First-principles data

CrMo2VO6 (#146) (under 4 GPa) was studied in r²SCAN (remark: without LO-TO splitting), where its maximum zone-center phonon frequency (no LO-TO splitting) equals 695 1/cm.
ordered Sn0.125Ge0.25Si0.625 (#25) (-3.6% (100) biaxial strain, out-of-plane dimension fixed) was studied in GFN1-xTB (tight binding) (remark: without LO-TO splitting), where its maximum zone-center phonon frequency (no LO-TO splitting) equals 536 1/cm.
InAgPdAu (#47) was studied in HSE06 (remark: without LO-TO splitting), where its maximum zone-center phonon frequency (no LO-TO splitting) equals 160 1/cm.
TiSnO3 (#11) (biaxial ε_∥ = +2.4%, (010) plane) was studied in r2SCAN+rVV10 (remark: without LO-TO splitting), where its maximum zone-center phonon frequency (no LO-TO splitting) equals 795 1/cm. In the lab, unstrained TiSnO3 (R-3) shows a highest zone-centre phonon of 706 cm⁻¹ (powder, 300 K, Raman).
Within r²SCAN, MgCO3 (magnesium carbonate) (#150) (under uniaxial strain of +2% in the [0001] direction) (remark: without LO-TO splitting) is found to have a maximum zone-center phonon frequency (no LO-TO splitting) of 1463 1/cm. Experimentally, unstrained MgCO3 (R-3c) has a highest zone-centre phonon of 1446 cm⁻¹ (single crystal, Raman).
AlBP2 (#160) (uniaxially strained by +2% along [0001], zero transverse strain) was studied in PET-OMat-S (machine-learned potential) (remark: without LO-TO splitting), where its maximum zone-center phonon frequency (no LO-TO splitting) equals 674 1/cm.
Within r²SCAN, GaAgSc2 (#225) (remark: without LO-TO splitting) is found to have a maximum zone-center phonon frequency (no LO-TO splitting) of 215 1/cm.
Within PBEsol, GaAl3AsSb3 (R3m) (remark: without LO-TO splitting) is found to have a maximum zone-center phonon frequency (no LO-TO splitting) of 351 1/cm.
Within SevenNet-0+D3(BJ) (machine-learned potential), ordered Sc0.4In0.2Al0.4N (#160) (remark: without LO-TO splitting) is found to have a maximum zone-center phonon frequency (no LO-TO splitting) of 721 1/cm.
Within MACE-MPA-0 (machine-learned potential), AuAgCl6 (P312) (+1.12% shear strain between [0001] and [1-100]) (remark: without LO-TO splitting) is found to have a maximum zone-center phonon frequency (no LO-TO splitting) of 275 1/cm.
Ga2InAs2Sb (#156) was studied in r²SCAN (remark: without LO-TO splitting), where its maximum zone-center phonon frequency (no LO-TO splitting) equals 246 1/cm.
Ga6P5As (#115) was studied in PBEsol (remark: without LO-TO splitting), where its maximum zone-center phonon frequency (no LO-TO splitting) equals 380 1/cm.